Crystal, Space group, measured, Theory, Result
barium neptunium oxide Ba2NpO4, I4/mmm, -, r²SCAN, on-site magnetic moment m_Np 2.57 μB
TlCd2MnBr8, P-1, -, r2SCAN+U+rVV10, on-site magnetic moment m_Mn 4.09 μB
rubidium gadolinium copper telluride RbGdCuTe3, Cmcm, -, r2SCAN+rVV10, on-site magnetic moment m_Gd 7.02 μB; on-site magnetic moment m_Cu -0.05 μB
mercury scandium technetium oxide HgScTc2O8, P-3m1, -, r2SCAN+rVV10, on-site magnetic moment m_Sc 0.05 μB; on-site magnetic moment m_Tc 0.15 μB
CsCeGeSe4, P21, -, r2SCAN+rVV10, on-site magnetic moment m_Ce 1.01 μB
MnAu5Zn6, Immm, -, r²SCAN, on-site magnetic moment m_Mn 4.08 μB
MnCo3, Fm-3m, "Co0.75Mn0.25 (alloy, Fm-3m): ordered moment = 0.21 μB (for Mn, average moment)", r²SCAN, on-site magnetic moment m_Mn 3.36 μB
CuMg2(PO4)2, P-1, -, r2SCAN+U, on-site magnetic moment m_Cu 0.73 μB
hexagonal C3Fe7, -, -, r²SCAN, on-site magnetic moment m_C -0.14 μB
calcium nickel titanium oxide CaNiTi2O6, C2/c, -, r2SCAN+U, on-site magnetic moment m_Ni 1.68 μB
AcCm3N4, Amm2, -, r²SCAN, on-site magnetic moment m_Ac 0.04 μB
intermetallic Ti2NbMn3, P4/mmm, -, r²SCAN, on-site magnetic moment m_Ti -0.57 μB; on-site magnetic moment m_Nb -0.24 μB